Simulation summary

PBEsol predicts that lithium magnesium phosphide (LiMgP) (space group P4/nmm, tetragonal) has a hole mass (harmonic mean over directions) of 0.555 m_e.
HSE06@PBE gives layered LiNbO<sub>2</sub> (at a pressure of 3 GPa) a computed smallest direct gap of 2.433 eV.
GLLB-SC gives ordered In<sub>0.5</sub>Ga<sub>0.5</sub>Se (space group P3m1, trigonal) (ε<sub>biax</sub> = +1.5% in the (0001) plane) a computed smallest direct gap of 0.825 eV.
LDA gives tantalum niobium molybdenum sulfide (TaNbMo<sub>2</sub>S<sub>8</sub>) (space group Pm, monoclinic) a computed band gap of 0.00 eV.
PBE gives CoPt intermetallic (space group Pm-3m, cubic) (remark: without LO-TO splitting) a highest zone-center phonon frequency of 195 cm-1.
PBEsol predicts that GaAl<sub>2</sub>BN<sub>4</sub> (space group P3m1, trigonal) has a bulk modulus of 218 GPa.
PBE gives magnesium tin oxide (MgSn<sub>4</sub>O<sub>5</sub>) (space group R3m, rhombohedral) a mean electron effective mass of 0.54 m_e.
PBE predicts that an ultrathin sheet of tin telluride (SnTe) has an electron affinity of 3.41 eV.
r2SCAN gives PtNi<sub>3</sub>Al<sub>4</sub> intermetallic (space group R3, rhombohedral) (at the lattice parameters of PtNi<sub>3</sub>Si<sub>4</sub>) (remark: doubtful) a density of states within about 0.2 eV of the Fermi level of 0.218 states/eV per atom.
optB88-vdW predicts that HfTi<sub>2</sub>CN<sub>2</sub> (space group P3m1, trigonal) (remark: doubtful: it includes the strain energy of another functional's geometry) has a formation energy of -1.78 eV/atom.
PBE+U predicts that cadmium manganese oxide (Cd<sub>2</sub>MnO<sub>4</sub>) (space group I4<sub>1</sub>/acd, tetragonal) has a net magnetic moment of 0.43 μB/atom.
r2SCAN predicts that MgGaAlSe4 (space group I-4) (at 2 GPa) has a computed smallest direct gap of 3.017 eV.
PBEsol gives an ultrathin sheet of InGaSSe (+1% equibiaxial in-plane strain) a mean electron effective mass of 0.20 m_e.
PBE+D3(BJ) predicts that delta-HAlO<sub>2</sub> (space group Pnnm, orthorhombic) (remark: without LO-TO splitting) has a highest zone-center phonon frequency of 1597 cm-1. Experiment gives HAlO2 (boehmite, orthorhombic, Cmc21) a highest zone-centre phonon of 3290 cm⁻¹ (powder, 300 K, FTIR).
vdW-DF gives KLaHf2O6 (space group I-42m) (+3% uniaxial strain along [001]) an energy relative to the unstrained cell of 9.069 meV/atom and a uniaxial stress, positive in tension of 6.415 GPa.
LDA predicts that brucite-type CdH<sub>2</sub>O<sub>2</sub> has a mean electron effective mass of 0.30 m_e.
PBEsol+U gives HfSi<sub>3</sub>O<sub>8</sub> (space group R3m, rhombohedral) a volume of 20.0 Å³/atom.
PET-OMat-S (machine-learned potential) gives hafnium cobalt nickel silicide (HfCoNiSi<sub>2</sub>) (space group I-4m2, tetragonal) (under biaxial strain of +3.6% in the (110) plane, other dimensions fixed) an energy relative to the unstrained cell of 42.05 meV/atom and a mean in-plane stress, positive in tension of 12.62 GPa.
r2SCAN predicts that barium tantalum titanium oxide (Ba<sub>2</sub>TaTiO<sub>6</sub>) (space group P4/mmm, tetragonal) has a volume of 13.3 Å³/atom.
PET-OMat-S (machine-learned potential) predicts that PtAuSn<sub>2</sub> intermetallic (space group P-3m1, trigonal) has a shear modulus (Hill average) of 21.27 GPa, a Young's modulus (Hill average) of 59.18 GPa, an elastic constant C11 of 107.5 GPa, an elastic constant C12 of 77.63 GPa, an elastic constant C13 of 74.19 GPa and an elastic constant C33 of 158.8 GPa.
PBEsol predicts that CsCl-type RuAl (ε<sub>biax</sub> = -2% in the (001) plane) has a density of states within about 0.2 eV of the Fermi level of 0.760 states/eV per atom, a mean Fermi velocity of 5.709 10⁵ m/s, an energy relative to the unstrained cell of 11.48 meV/atom and a mean in-plane stress, positive in tension of -7.103 GPa.
PBE gives layered perovskite Sr<sub>2</sub>RuO<sub>4</sub> (space group I4/mmm, tetragonal) (ε<sub>biax</sub> = +1.6% in the (001) plane) a lattice constant a of 3.943 Å, a lattice constant c of 12.73 Å, a density of 5.708 g/cm³, a mean distance to the nearest neighbour of 2.132 Å, a shortest distance from Sr to its first shell of neighbours of 2.433 Å and a longest distance from Sr to its first shell of neighbours of 2.796 Å. Experiment gives unstrained Sr2RuO4 (I4/mmm) a = 3.871, c = 12.702 Å (diffraction). Experiment gives unstrained Sr2RuO4 (K2NiF4 type, I4/mmm) a density of 5.911 g/cm³.
PBEsol predicts that In<sub>2</sub>Ga<sub>2</sub>NAs<sub>3</sub> (space group Pm, monoclinic) (remark: without LO-TO splitting) has a highest zone-center phonon frequency of 484 cm-1.
SCAN gives ZnAl intermetallic (space group Fd-3m, cubic) (remark: doubtful: it includes the strain energy of another functional's geometry) a formation energy of 0.13 eV/atom.